Formula; Space group; Case; measured; Method; Remark; Result
HfSi; P63/mmc; started as wurtzite; HfSi (Pnma): formation enthalpy = -34 kcal/mol (298 K, listed as formation energy); PET-MAD-S 1.6 (machine-learned potential); -; E_form -0.2 eV per atom
ZrTiO4; I-4m2; -1% biaxial strain in the (001) plane; -; rigid-ion Morse (force field); -; "elastic strain energy 3.332 meV/atom; mean biaxial stress (tension positive) -4.161 GPa"
AgZn2GaO4; P2/m; -; -; PBEsol; -; Zn-site bond length averaged over the 6 nearest neighbours 2.209 Å
TiNb₃Rh₆Al₂; P3̄m1; -; -; PBE; -; calculated band gap 0.0 eV
MoSe₂; -; two-dimensional crystal; -; LDA; without LO-TO splitting; highest phonon wavenumber at q = 0 (without LO–TO splitting) 361 cm^-1
Mg₆AuCu; P4/mmm; -; -; PET-OMat-S (machine-learned potential); -; "Voigt–Reuss–Hill shear modulus 13.76 GPa; E_VRH 37.67 GPa; stiffness matrix element C11 54.67 GPa; stiffness matrix element C12 44.36 GPa; stiffness matrix element C13 46.90 GPa; stiffness matrix element C33 47.89 GPa"
HAlO₂; Pmmn; -; HAlO2 (boehmite, orthorhombic, Cmc21): highest zone-centre phonon = 3290 cm⁻¹ (powder, 300 K, FTIR); PBE+D3(BJ); without LO-TO splitting; highest phonon wavenumber at q = 0 (without LO–TO splitting) 3752 cm^-1
CoNi2AgAl4; Pmmm; -; -; SevenNet-l3i5 (machine-learned potential); doubtful: it relaxed to a cell whose proportions differ from the given one's by over 8%; E_form -0.5 eV per atom
PbSrHf₂O₆; P4/mmm; -; -; PBEsol; -; "a 4.119 Å; c-axis lattice parameter 8.241 Å; mass density 8.883 g/cm^3; average nearest-neighbor distance 2.226 Å; minimum Pb–neighbor distance d_min 2.912 Å"
A-type Y2O3; P-3m1; -; Y2O3 (Ia-3): formation enthalpy = -1906.7 kJ/mol; PBE; -; E_form -3.5 eV per atom
In₂PN; R3m; -; -; r2SCAN; -; N(EF) 0.105 states/eV per atom
ScNbGa₂; Pmmm; -; -; RPBE; -; "electronic DOS in a window of about ±0.2 eV centered on the Fermi energy 0.651 states/eV per atom; average vF 3.920 10⁵ m/s"
ordered Cd₀.₅Zn₀.₅Se; P4̄m2; -; -; PBEsol; -; "Voigt–Reuss–Hill shear modulus 20.68 GPa; E_VRH 55.51 GPa; stiffness matrix element C11 91.28 GPa; stiffness matrix element C12 32.00 GPa; stiffness matrix element C13 50.67 GPa"
Si₂GeP₄; P2₁/m; -; -; r2SCAN+rVV10; doubtful: the gap is so narrow that the bands may be crossed or inverted; calculated band gap 0.1 eV
Na₂BiSbO₆; R3; -; -; MACE-MPA-0 (machine-learned potential); -; "stiffness matrix element C44 20.38 GPa; polycrystalline Poisson's ratio ν (Hill average) 0.294; longitudinal sound velocity vl (polycrystalline) 4.501 km/s; speed of sound (shear waves, polycrystal) 2.430 km/s; θD from the mean sound velocity 333.8 K"
MgScB₄; Pmmm; -; -; PBEsol; -; calculated band gap 0.0 eV